Calculated properties

formula	symmetry	case	functional	remark	result	experiment
Ta4WCr	P4/mmm, tetragonal	-	SevenNet-l3i5 (machine-learned potential)	without LO-TO splitting	highest-frequency Γ mode without LO–TO splitting 241 1/cm	-
Ag3VSSe3	R3m, rhombohedral	-	DFT-PBEsol	-	elastic modulus C13 22.89 GPa; elastic modulus C33 40.84 GPa; elastic modulus C44 14.69 GPa; polycrystalline Poisson's ratio ν (Hill average) 0.326; longitudinal wave velocity of the polycrystalline aggregate 2.868 km/s; transverse wave speed cT in a polycrystalline solid 1.457 km/s	-
Ga2AlP2As	I-4m2, tetragonal	-	PBEsol on HSE06 bands + SOC	-	μh in the basal plane at 300 K 323.3 cm2/V·s; hole mobility along the c axis at 300 K 237.2 cm2/V·s; average hole mobility in the strained plane at 300 K 323.3 cm2/V·s; hole mobility perpendicular to the strained plane at 300 K 237.2 cm2/V·s	-
RhNiCuAl3	Amm2	-	BLYP	-	calculated Eg 0.00 eV	-
wurtzite-derived Mg2SbN3	-	-	DFT-PBEsol	-	calculated Eg 1.40 eV	-
Li2LaYSe4	P2/m, monoclinic	-	DFT-PBEsol	without LO-TO splitting	highest-frequency Γ mode without LO–TO splitting 259 1/cm	-
YScInN3	P2/m, monoclinic	-	HISS	-	calculated lowest direct bandgap 2.936 eV	-
ilmenite-type magnesium metagermanate	-	-	ωB97X	-	calculated lowest direct bandgap 11.32 eV	MgGeO3 (Pbca): optical gap 5.68 eV (polycrystal, 295 K, diffuse reflectance)
LaAgPt2Zn2	Cccm, orthorhombic	-	vdW-DF3-opt1	-	density of states within about 0.4 eV of the Fermi energy 0.439 states/eV per atom	-
Nb3Ni2	I4/mmm, tetragonal	-	MACE-MPA-0 (machine-learned potential)	-	G_VRH 65.87 GPa; Hill-averaged Young's modulus 175.4 GPa; elastic modulus C11 235.7 GPa; elastic modulus C12 160.6 GPa; elastic modulus C13 119.0 GPa; elastic modulus C33 289.2 GPa	-
NbZn2Mg	P4/mmm, tetragonal	using the NbZn2Al cell parameters	DFT-PBEsol	-	phonon resistivity ρph perpendicular to c at T = 300 K 11.88 μΩ·cm; ρph(300 K) along c 12.81 μΩ·cm; EPC constant λ 0.172; electron mean free path at 300 K 13.99 nm	-
ZrTaAlC	P6_3mc, hexagonal	-	DFT-PBEsol	without LO-TO splitting	highest-frequency Γ mode without LO–TO splitting 638 1/cm	-
Ba2AlTaO6 (barium aluminum tantalate)	Fm-3m, cubic	-	SevenNet-0+D3(BJ) (machine-learned potential)	-	G_VRH 88.02 GPa; Hill-averaged Young's modulus 223.2 GPa; polycrystalline Poisson's ratio ν (Hill average) 0.268; longitudinal wave velocity of the polycrystalline aggregate 6.090 km/s; transverse wave speed cT in a polycrystalline solid 3.429 km/s; elastic Debye temperature θD 485.1 K	-
W2Ti2Ge3Si5	P4mm, tetragonal	-	DFT (LDA)	-	V/N 13.9 Å³ per atom	-
Al6PAs2Sb3	P3m1	-0.75% biaxial strain in the (0001) plane	DFT-PBEsol	-	strain energy per atom 1.280 meV/atom; average of the two in-plane principal stresses (tension taken as positive) -1.040 GPa	-
purple plague (AuAl2)	Fm-3m	+1.2% biaxial strain in the (001) plane	DFT-r2SCAN	without LO-TO splitting	highest-frequency Γ mode without LO–TO splitting 274 1/cm	-
CoTe5	P2/m	at 2 GPa	DFT-HSE06	-	lowest optical-branch frequency at the BZ center (negative for an imaginary mode) -44.65 1/cm	-
Rb2Li2ZnCdSe4	C222, orthorhombic	using the Rb2Li2MgZnSe4 cell parameters	DD-PBE0	-	calculated lowest direct bandgap 3.170 eV	-
Ga4P3Sb	Amm2, orthorhombic	-	WC	-	V/N 22.5 Å³ per atom	-
MgHgTe2	P3m1, trigonal	-	rev-vdW-DF2	-	heat of formation -0.45 eV/atom	-
Fe2Co2Al	R-3m	-	PET-OMat-S (machine-learned potential)	-	elastic modulus C44 75.64 GPa; polycrystalline Poisson's ratio ν (Hill average) 0.280; longitudinal wave velocity of the polycrystalline aggregate 6.185 km/s; transverse wave speed cT in a polycrystalline solid 3.419 km/s; elastic Debye temperature θD 500.4 K	-
ScTiFe4	F-43m, cubic	-	LDA (VWN)	doubtful	magnetic moment 0.96 μB per atom	-
GeSiC	P3m1, trigonal	-	DFT-r2SCAN	-	V/N 14.0 Å³ per atom	-
SrAuGe3	I4mm, tetragonal	-	DFT-r2SCAN	-	c-axis resistivity scaling figure of merit (ρ0λ) 69.94 10⁻¹⁶ Ω m²	-